Calculated properties

Bi2Te3 in Fdd2, +2% isotropic strain within the (100) plane / DFT-PBEsol / atomic volume: 35.0 Å³/atom [lab value: unstrained Bi2Te3 (R-3m): volume 33.95 Å³/atom (diffraction)]
MgMoN2 in R-3m / DFT-HSE06 / atomic volume: 9.7 Å³/atom [lab value: MgMoN2 (P63/mmc): volume 9.68 Å³/atom (298 K, diffraction)]
AlAs4Ga5Sb2 in P3m1, +1.2% isotropic strain within the (0001) plane / PET-OMat-S (machine-learned potential) / atomic volume: 26.3 Å³/atom
GaO4Ru in P21/c / DFT-r2SCAN / atomic volume: 10.4 Å³/atom